Q: What does DFT (r2SCAN) give for orthorhombic Ga3Al2AsSb4 (Imm2) (under uniaxial strain of +0.75% in the [010] direction) (remark: without LO-TO splitting)?
A: The top optical phonon is 344 cm-1.

Q: What does DFT (PBEsol) give for monoclinic Cu2HgGeSSe3 (Cm) (remark: without LO-TO splitting)?
A: The top optical phonon is 331 cm-1.

Q: What does DFT (PBEsol) give for Nb2Ru2CN3 (P2/m) (remark: without LO-TO splitting)?
A: The top optical phonon is 680 cm-1.

Q: What does PET-OMat-S (machine-learned potential) give for Zr8LiPdAg2 (I4/mmm) (+1.5% shear strain between [100] and [001]) (remark: without LO-TO splitting)?
A: The top optical phonon is 382 cm-1.

Task: estimate the DFT (PBEsol) result for monoclinic Cu2HfSe3 (P21/m) (remark: without LO-TO splitting).
Answer: top optical phonon 259 cm-1

Q: What does DFT (PBEsol) give for tetragonal EuFCl (P4/nmm) (remark: without LO-TO splitting)?
A: The top optical phonon is 308 cm-1.

Q: What does DFT (r2SCAN) give for 2H-YCuO2 (P63/mmc) (-1% equibiaxial strain in (0001)) (remark: without LO-TO splitting)?
A: The top optical phonon is 735 cm-1.

Q: What does DFT (PBEsol) give for La3LuAu4O4 (I4mm) (remark: without LO-TO splitting)?
A: The top optical phonon is 563 cm-1.

Task: estimate the DFT (PBEsol) result for trigonal BaMgCu2P2 (P-3m1) (+1% equibiaxial strain in (11-20)) (remark: without LO-TO splitting).
Answer: top optical phonon 280 cm-1

Q: What does PET-OMat-S (machine-learned potential) give for Rh2B (Pnnm) (remark: without LO-TO splitting)?
A: The top optical phonon is 599 cm-1.

Task: estimate the hybrid DFT (HSE06) result for trigonal SnZn3SSe3 (P3m1) (remark: without LO-TO splitting).
Answer: top optical phonon 271 cm-1

Q: What does hybrid DFT (HSE06) give for Zr2CO (P4/mmm) (remark: without LO-TO splitting)?
A: The top optical phonon is 543 cm-1.

Task: estimate the DFT (r2SCAN) result for trigonal TiSi5C6 (P3m1) (remark: without LO-TO splitting).
Answer: top optical phonon 922 cm-1

Task: estimate the DFT (PBEsol) result for α-quartz SiO2 (at p = 12 GPa) (remark: without LO-TO splitting).
Answer: top optical phonon 1120 cm-1
When SiO2 (P3221) at ambient pressure is measured, the highest zone-centre phonon is 1157 cm⁻¹ (1.5 K, infrared reflectivity fit).

Q: What does DFT (PBEsol) give for hexagonal SrZn2 (P6/mmm) (remark: without LO-TO splitting)?
A: The top optical phonon is 161 cm-1.

Q: What does DFT (PBEsol) give for PbSe2 (Pa-3) (+1.2% biaxial strain in the (111) plane) (remark: without LO-TO splitting)?
A: The top optical phonon is 264 cm-1.